## monoclinic Bi2OF4 [C2/c]
Meep, on r2SCAN+rVV10 with the gap of HSE06 results
wire grid polarizer contrast ratio at 193 nm: 13.8 dB
193 nm transmittance as a wire-grid polarizer: 11 %

## GaAl7N8 [Cm]
Boltzmann equation in r2SCAN results
κph anisotropy (most conductive over least conductive direction) at T = 300 K in r2SCAN: 1.18
smallest principal value of the lattice thermal conductivity tensor at 300 K calculated with the r²SCAN functional: 124.74 W m⁻¹ K⁻¹
average frequency-normalised phonon broadening at 300 K at the r2SCAN level: 0.2 %
BTE-calculated mean phonon thermal conductivity κph at 300 K using the r²SCAN functional: 139.08 W m⁻¹ K⁻¹

## tetragonal tantalum molybdenum nitride (TaMoN) [P4/nmm]
r2SCAN, quasi-harmonic to first order results
average linear CTE at 300 K (r2SCAN): 5.2 ppm/K
average linear thermal expansion coefficient from 300 to 1000 K calculated with r2SCAN: 6.06 ppm/K
r2SCAN-calculated mean Grüneisen constant at 300 K: 1.80
thermal pressure coefficient αK_T at 300 K calculated with r²SCAN: 4.96 MPa/K

## orthorhombic Ba3Ga4 intermetallic [Immm]
r2SCAN+rVV10 results
bulk elastic modulus: 30 GPa

## HfTe4 [P4/mcc]
HSE06 hybrid DFT results
calculated E_gap: 0.00 eV

## orthorhombic hafnium zirconium nitride (Hf2ZrN4) [Cmcm]
r2SCAN meta-GGA results
crystal density: 9.99 g/cm^3
decomposition energy (negative if stable): -5 meV per atom
E_coh: 7.22 eV per atom

## rhombohedral Zn4Se3S [R3m]
Boltzmann equation in r2SCAN+rVV10 results
fractional contribution of intermode tunnelling to κph at T = 300 K from the phonon Boltzmann equation in r2SCAN: 2.00 %
ratio of largest to smallest principal lattice thermal conductivity at 300 K from the phonon Boltzmann equation at the r²SCAN level: 1.11
smallest principal value of the lattice thermal conductivity tensor at 300 K from the Boltzmann transport equation with r²SCAN: 15.27 W m⁻¹ K⁻¹
mean relative spectral width of the phonon modes at 300 K from Boltzmann transport theory at the r²SCAN level: 1.40 %
isotropically averaged lattice contribution to the thermal conductivity at 300 K (vdW-corrected r2SCAN): 16.4 W m⁻¹ K⁻¹

## orthorhombic zinc tin oxide (Zn3Sn2O7) [Cmc21]
strained cells' levels (r2SCAN, without spin-orbit coupling) results
hole deformation potential Ξh: 1.4 eV

## tetragonal Ru8Rh intermetallic [I4/mmm]
r2SCAN meta-GGA results
net magnetization: 0.00 μB/atom

## tetragonal rutile VO2
r2SCAN meta-GGA results
shear modulus μ: 121 GPa
Young's modulus of elasticity: 312 GPa

## tetragonal Mn2FeAl3 intermetallic [P4/mmm], (102) surface plane
r2SCAN meta-GGA results
surface energy γ: 1.74 J/m2

## Be2TeSe [I-42d]
HSE06+D3 results
net magnetization: 0.00 μB/atom

## tetragonal Si2BP [I-42d]
PBEsol, with HSE06's band energies results
acoustic phonon contribution to electron resistivity (to the nearest 5%): 20 %
electron transport lifetime τtr: 180 fs
μe (best axis, full e–ph matrix elements): 1500 cm²/(V s)
n-type Seebeck coefficient magnitude predicted by that model for 10¹⁸ carriers/cm³: 380 μV K⁻¹
conduction-band density-of-states mass from the HSE06 band structure: 0.59 mₑ
in-plane (basal) mobility of electrons in a uniaxial crystal: 1500 cm²/(V s)

## orthorhombic barium bismuth indium sulfide (Ba2BiInS5) [Cmc21]
r2SCAN meta-GGA results
r2SCAN-BTE phonon thermal conductivity at 300 K, maximised over all directions: 2.35 W m⁻¹ K⁻¹

## orthorhombic CaB2C6 [Fmm2]
r2SCAN meta-GGA results
net magnetization: 0.00 μB/atom

## triclinic lutetium copper oxide (Lu3CuO6) [P-1]
r2SCAN+U results
εs: 16.5

## tetragonal lanthanum tantalum nitride (La3Ta2N6) [I4/mmm]
the Boltzmann equation for a metal (r2SCAN, scaled by Ziman's formula, with PBEsol's spin-orbit correction) results
electrical resistivity due to phonon scattering at 77 K in the Ziman approximation, using r2SCAN with any correction for spin-orbit interaction: 6.37 uOhm cm

## rhombohedral thallium lanthanum selenide (TlLaSe2) [R-3m]
phonons at Γ and the response to a field (r2SCAN+rVV10) results
ε_static as supplied to AMSET: 19.6
effective polar optical phonon energy: 19 meV

## hexagonal Ti5CuBi3 intermetallic [P63/mcm]
r2SCAN, for the best-conducting or the mean polarisation results
remark: above a zero of ε1 at 1.53 eV that is too damped to count
lowest plasmon energy (best-conducting or mean polarization): 16.54 eV

## orthorhombic SrPd2Sn4 intermetallic [Cmcm]
r2SCAN+rVV10 results
heat of formation: -0.57 eV per atom

## MgZn2-type ScRu2
linear response in PBEsol results
total EPC strength: 0.80

## Y5Cu2Bi [I4/mcm]
r2SCAN meta-GGA results
net magnetization: 0.00 μB/atom

## tetragonal scandium zirconium nitride (Sc4ZrN5) [I4/m], spin-orbit: if heavy
r2SCAN meta-GGA results
logarithmic moment ω_log of the Eliashberg spectral function at the r2SCAN level, after any spin-orbit correction: 48.3 meV
electron–phonon coupling constant times mean square phonon energy (r2SCAN, including any spin–orbit correction): 728 meV²

## rhombohedral gallium telluride (Ga7Te10) [R32]
HSE06 hybrid DFT results
calculated lowest direct bandgap: 1.64 eV
calculated electronic band gap Eg with SOC included: 1.49 eV

## hexagonal titanium thallium carbide (Ti2TlC) [P63/mmc], (10-12) surface plane
r2SCAN meta-GGA results
surface energy γ: 1.92 J/m2

## tetragonal BeGeAs2 [I-42d]
at 0 K, r2SCAN results
max. clamped EO coefficient rij: 1.61 pm/V
constant-strain n³r normalised by the permittivity along the field for the most favourable direction: 4.91 pm/V
highest clamped EO figure of merit n³r: 60.2 pm/V

## chalcopyrite CdSnP2, temperature: 300, mass of: Cd, mass: 56.2
Boltzmann equation in r2SCAN+rVV10, with Cd's mass set to 56.2 results
relative coherence contribution to the lattice thermal conductivity at 300 K (BTE, r2SCAN, one element's mass changed): 1.00 %
r2SCAN BTE 4ph share of heat-carrying phonon scattering at T = 300 K with mass substitution on one element: 21.0 %
phonon mean free path at 50% cumulative lattice thermal conductivity at 300 K (BTE, r2SCAN, one element's mass changed): 316.0 nm
a-axis lattice thermal conductivity κ_lat at 300 K with mass substitution on one element (r2SCAN, phonon BTE): 23.42 W m⁻¹ K⁻¹
b-axis lattice thermal conductivity at 300 K (BTE, r2SCAN) with the atomic mass of one element changed: 23.42 W m⁻¹ K⁻¹
r²SCAN Boltzmann transport lattice thermal conductivity κ_lat along c at 300 K with an artificial mass for one element: 25.78 W m⁻¹ K⁻¹

## tetragonal strontium oxide (SrO2) [I4/mmm]
r2SCAN+rVV10 results
calculated E_gap: 3.41 eV

## triclinic aluminum vanadium oxide (AlVO4) [P-1]
HSE06 hybrid DFT results
highest zone-centre vibrational wavenumber from HSE06, excluding the LO shift: 1089 cm-1
band strength A of the most intense infrared absorption with the HSE06 hybrid functional: 783 km/mol per formula unit
volume-normalized sum of all IR mode intensities calculated with HSE06: 87.75 km/mol per Å³
HSE06 IR intensity ratio I_max/ΣI: 13 %

## antifluorite Mg2Ge
Boltzmann equation in r2SCAN results
fractional contribution of intermode tunnelling to κph at T = 300 K from the phonon Boltzmann equation in r2SCAN: 2.10 %
ratio of largest to smallest principal lattice thermal conductivity at 300 K from the phonon Boltzmann equation at the r²SCAN level: 1.00
smallest principal value of the lattice thermal conductivity tensor at 300 K from the Boltzmann transport equation with r²SCAN: 10.14 W m⁻¹ K⁻¹
mean relative spectral width of the phonon modes at 300 K from Boltzmann transport theory at the r²SCAN level: 1.14 %
BTE-calculated mean phonon thermal conductivity κph at 300 K using the r²SCAN functional: 10.14 W m⁻¹ K⁻¹
measured: thermal conductivity 6.28 W/(m K) (300 K, measured total)

## orthorhombic RbY(SeO3)2 [Pnma], (102) surface plane
r2SCAN meta-GGA results
surface energy γ: 0.39 J/m2

## β-Ca3N2
r2SCAN meta-GGA results
N EFG Vzz: 1.01 10²¹ V/m²
EFG asymmetry parameter η at N: 0.00
¹⁴N NQCC: 0.500 MHz